Computed values

Task: estimate the PBEsol result for CaAl₂Se₃S (Ccc2, #37).
Answer: static dielectric constant κ 13

Task: estimate the PBEsol result for Ti₂IrSi₂ (P4/mbm, #127) (remark: without LO-TO splitting).
Answer: highest Γ-point phonon frequency 485 1/cm

Q: What does LDA give for TiIr (Cmmm) (-0.75% biaxial strain in the (001) plane)?
A: The average DOS within approximately ±0.2 eV of the Fermi level is 0.793 states/eV per atom and the Fermi-surface average of vF is 3.671 10⁵ m/s.

Q: What does PET-OMAD-S (machine-learned potential) give for stannite-type Cu₂HgGeS₄ ((110) in-plane biaxial strain of +0.5%)?
A: The lowest zone-center optical phonon frequency (negative if imaginary) is 43.08 1/cm.

Task: estimate the HSE06 result for Ta₂W₂Nb (I4mm, #107).
Answer: bulk modulus 238 GPa

Q: What does r2SCAN+D3(BJ) give for BiSbAlS₄Cl (Cm, #8)?
A: The mean bond length between the Cl site and its 14 nearest neighbours is 3.508 angstrom.

Q: What does LDA give for NbRu2Fe (I4/mmm)?
A: The magnetic moment per atom is 1.1 Bohr magnetons per atom.

Q: What does r2SCAN give for LaAuPd2 (R3m) (on the lattice of LaAuCu2) (remark: without LO-TO splitting)?
A: The highest Γ-point phonon frequency is 237 1/cm.

Q: What does PBEsol give for InAlTe₃ (R3c, #161)?
A: The C44 is 13.85 GPa, the Poisson's ratio from the Hill-averaged bulk and shear moduli is 0.349, the longitudinal sound speed in the polycrystalline material is 3.554 km s⁻¹, the vt (polycrystal) is 1.712 km s⁻¹ and the Debye temperature from elastic constants is 186.4 K.

Q: What does PET-OMat-S+D3(BJ) (machine-learned potential) give for In₂Ga₂TeSe₅ (Cm, #8)?
A: The bulk modulus is 31 GPa.

Task: estimate the PET-MAD-S 1.6 (machine-learned potential) result for KNa2Au3P2 (R-3m) (+3% shear strain between [1-100] and [0001]) (remark: without LO-TO splitting).
Answer: highest Γ-point phonon frequency 341 1/cm

Q: What does PET-OMat-S (machine-learned potential) give for Cd₃Mg₃S₂Se₄ (P-3m1, #164)?
A: The formation enthalpy is -0.9 eV/atom.

Task: estimate the r2SCAN result for Mo6N (P-31m).
Answer: average DOS within approximately ±0.2 eV of the Fermi level 0.821 states/eV per atom

Task: estimate the LDA result for AlIn3S4 (Pm-3m) (remark: without LO-TO splitting).
Answer: highest Γ-point phonon frequency 248 1/cm

Task: estimate the r2SCAN result for OsHBr6 (C2/m) (at 2 GPa).
Answer: maximum spin magnetic moment on a single atom 1.778 μ_B

In experiments on LiNbO3 (R-3), the highest zone-centre phonon is 738 cm⁻¹ (powder, Raman scattering).
Task: estimate the PBEsol result for ferroelectric LiNbO₃ (remark: without LO-TO splitting).
Answer: highest Γ-point phonon frequency 877 1/cm